Task: estimate the GW (G₀W₀@PBE) result for B3P2As [Pmm2] (at 8 gigapascals).
Answer: computed VBM–CBM gap 1.68 eV

Q: What does DFT (PBEsol) give for Ti3HfC4 [Cmmm] (-3% biaxial strain in the (001) plane)?
A: The V/N is 10.1 A^3/atom.

Q: What does r2SCAN+D3(BJ) give for GeS (germanium monosulfide) [Imma] (at 1.5 gigapascals)?
A: The lattice parameter a is 3.405 Å, the lattice constant b is 4.056 Å, the c-axis lattice parameter is 14.20 Å, the ρ is 3.547 g/cc, the average distance from each atom to its closest neighbor is 2.227 Å and the min. Ge–1NN distance is 2.227 Å.
In experiments on GeS (amorphous) at ambient pressure, the density is 3.31 g/cm³ (freshly precipitated powder).

Task: estimate the DFT (r2SCAN) result for MnFe3PtPd [Pmm2] (remark: doubtful).
Answer: V/N 13.7 A^3/atom

Task: estimate the vdW-DF2 result for Ag6AsPS6 [R3].
Answer: computed minimum direct energy gap 1.599 eV

Q: What does DFT (PBEsol) give for SrAgPb [P-62m] (remark: without LO-TO splitting)?
A: The highest Γ-point phonon frequency is 122 cm-1.

Q: What does rigid-ion Morse (force field) give for zincblende strontium oxide [F-43m]?
A: The bulk modulus K is 48 GPa.
When SrO (Fm-3m) is measured, the bulk modulus is 91.2 GPa.

Task: estimate the OFR2 result for MnRh3Ga2 [P-3m1] (FM configuration).
Answer: total magnetic moment per atom 0.74 Bohr magnetons per atom